DFT results

Ba3CrS5 (space group P6_3/mcm, #193) / r2SCAN+rVV10 / relative change in magnetic moment per unit volumetric strain, (dM/M)/(dV/V): 0.25 / K: 49.0 GPa
Mn2PtS6 (space group C2/m, #12) / r2SCAN+rVV10 / relative change in magnetic moment per unit volumetric strain, (dM/M)/(dV/V): 0.28 / K: 30.8 GPa
AuPd2V (space group P4/mmm, #123) / r²SCAN / relative change in magnetic moment per unit volumetric strain, (dM/M)/(dV/V): 1.67 / K: 163 GPa
BaSr3Zn (space group Pm-3m, #221) / r²SCAN / relative change in magnetic moment per unit volumetric strain, (dM/M)/(dV/V): -0.02 / K: 14.7 GPa
Al4Co3Ir (space group P4/mmm, #123) / r²SCAN / relative change in magnetic moment per unit volumetric strain, (dM/M)/(dV/V): 2.88 / K: 199 GPa
CdNi4Pr (space group F-43m, #216) / r²SCAN (remark: 4f moments left out) / relative change in magnetic moment per unit volumetric strain, (dM/M)/(dV/V): 2.05 / K: 133 GPa
CrN (space group P6_3/mmc, #194) / r²SCAN / relative change in magnetic moment per unit volumetric strain, (dM/M)/(dV/V): 1.05 / K: 248 GPa [observed: CrN (Pnma): bulk modulus = 243 GPa (zero-pressure modulus from compression)]
ZrNiRuAl (space group F-43m) / r²SCAN / relative change in magnetic moment per unit volumetric strain, (dM/M)/(dV/V): 6.16 / K: 176 GPa
Pt6Rh2Ru (space group C2/m, #12) / r²SCAN / relative change in magnetic moment per unit volumetric strain, (dM/M)/(dV/V): 13.8 / K: 255 GPa
B6Gd2Ru (space group Pbam, #55) / r²SCAN / relative change in magnetic moment per unit volumetric strain, (dM/M)/(dV/V): 0.02 / K: 198 GPa
Al6Co5 (space group Immm, #71) / r²SCAN / relative change in magnetic moment per unit volumetric strain, (dM/M)/(dV/V): 12.7 / K: 150 GPa
IrRhY2 (space group P4/mmm, #123) / r²SCAN / relative change in magnetic moment per unit volumetric strain, (dM/M)/(dV/V): 4.07 / K: 127 GPa
PuNi3-type Fe3Th (space group R-3m, #166) / r²SCAN / relative change in magnetic moment per unit volumetric strain, (dM/M)/(dV/V): 0.90 / K: 107 GPa
Al3Fe4Ta (space group P4/mmm, #123) / r²SCAN / relative change in magnetic moment per unit volumetric strain, (dM/M)/(dV/V): 2.06 / K: 151 GPa
Fe3Hf2Ta (space group P4/mmm, #123) / r²SCAN / relative change in magnetic moment per unit volumetric strain, (dM/M)/(dV/V): 2.31 / K: 175 GPa
Hf3NbAl2 (space group P-3m1) / r²SCAN / relative change in magnetic moment per unit volumetric strain, (dM/M)/(dV/V): 3.45 / K: 126 GPa
Co4MgZr3 (space group R-3m, #166) / r²SCAN / relative change in magnetic moment per unit volumetric strain, (dM/M)/(dV/V): 1.83 / K: 128 GPa
HfBe (space group Cmcm) / r²SCAN / relative change in magnetic moment per unit volumetric strain, (dM/M)/(dV/V): -6.86 / K: 120 GPa
B2Co8YZr (space group Cmmm, #65) / r²SCAN / relative change in magnetic moment per unit volumetric strain, (dM/M)/(dV/V): 1.12 / K: 178 GPa
LiTi2O4 (space group P2/m) / r2SCAN+U / relative change in magnetic moment per unit volumetric strain, (dM/M)/(dV/V): 1.02 / K: 129 GPa
Cu6Ga2Mn (space group C2/m, #12) / r²SCAN / relative change in magnetic moment per unit volumetric strain, (dM/M)/(dV/V): 0.37 / K: 116 GPa
Ta6CoRh5 (space group Immm) / r²SCAN / relative change in magnetic moment per unit volumetric strain, (dM/M)/(dV/V): 3.85 / K: 242 GPa
SrRhV2O8 (space group P-3m1) / r²SCAN / relative change in magnetic moment per unit volumetric strain, (dM/M)/(dV/V): 0.11 / K: 79.4 GPa
Ag2EuSi2 (space group I4/mmm, #139) / r²SCAN / relative change in magnetic moment per unit volumetric strain, (dM/M)/(dV/V): 0.03 / K: 84.5 GPa
Cr5Ga2Ti (space group P-4m2, #115) / r²SCAN / relative change in magnetic moment per unit volumetric strain, (dM/M)/(dV/V): 1.21 / K: 95.4 GPa
Cr3NiP4 (space group Pm, #6) / r²SCAN / relative change in magnetic moment per unit volumetric strain, (dM/M)/(dV/V): 3.11 / K: 104 GPa
MnPt2Zn (space group I4/mmm, #139) / r²SCAN / relative change in magnetic moment per unit volumetric strain, (dM/M)/(dV/V): 0.42 / K: 186 GPa
BCMn2Sc (space group Cmcm, #63) / r²SCAN / relative change in magnetic moment per unit volumetric strain, (dM/M)/(dV/V): 3.14 / K: 169 GPa
CoFeTaZn (space group F-43m, #216) / r²SCAN / relative change in magnetic moment per unit volumetric strain, (dM/M)/(dV/V): 2.28 / K: 167 GPa
matlockite-type ClEuO / r²SCAN / relative change in magnetic moment per unit volumetric strain, (dM/M)/(dV/V): 0.09 / K: 67.0 GPa
PuNi3-type GdFe3 (space group R-3m) / r²SCAN / relative change in magnetic moment per unit volumetric strain, (dM/M)/(dV/V): 0.42 / K: 102 GPa
Co3NiSb12 (space group R-3, #148) / r²SCAN / relative change in magnetic moment per unit volumetric strain, (dM/M)/(dV/V): 8.61 / K: 87.4 GPa